Computed values

HSEsol predicts that orthorhombic InS has a computed smallest direct gap of 2.225 eV. Experimentally, InS (Pnnm) has a smallest direct gap of 2.58 eV (orthorhombic, single crystal, 10 K, optical absorption). MN12-SX predicts that Cs3Au2I (space group Immm, #71) (-2% uniaxial deformation along [001]) has a computed smallest direct gap of 2.868 eV.